Calculated properties

Formula & Symmetry & Theory & Remark & Calculated band gap [eV] & experiment \\
\hline
Y3AlO6 & R-3 & LAK & - & 5.2 & - \\
3R-WSe2 & R3m & GFN1-xTB (tight binding) & doubtful: it relaxed to a cell whose proportions differ from the given one's by over 8% & 1.3 & WSe2 (2H, P63/mmc): band gap 1.3 eV (time-resolved ARPES) \\
Si2N2O & Cmc2_1 & HSE06@PBE & - & 6.4 & - \\
C2Si3O10 & C2 & GGA-PBE & - & 5.7 & - \\